Simulation summary

compound  space group  method  remark  volume [Å³ per atom]  observed
beta-CO$_2$Rb  -  GGA-PBEsol  -  16  volume = 16.09 Å³/atom (diffraction)
NiRuSi  Pnma  r²SCAN  -  12  -
CoNi$_3$Pt  I4mm  EAM (force field)  -  12  -
Ba$_4$I$_2$STe  Cmmm  r²SCAN  -  40  -
Zr3Co2Au  P4/mmm  MACE-MPA-0 (machine-learned potential)  -  18  -
Nb4MnRuIr6  C2/m  GGA-PBEsol  doubtful: it relaxed to a cell whose proportions differ from the given one's by over 8%  15  -
SrMg2I6  C2/m  SevenNet-l3i5+D3(BJ) (machine-learned potential)  -  37  -
CuTe$_2$Zr$_6$  P-62m  PET-OMat-S (machine-learned potential)  -  22  -
PbHg3Se4  I-42m  MACE-MPA-0 (machine-learned potential)  -  34  -
CuO$_8$P$_2$Zn$_2$  P-1  GGA-PBEsol  -  11  -
Ni3PdAl4  R3  GGA-PBEsol  -  13  -
S$_3$Se$_2$Zn$_5$  Imm2  Stillinger-Weber (force field)  -  21  -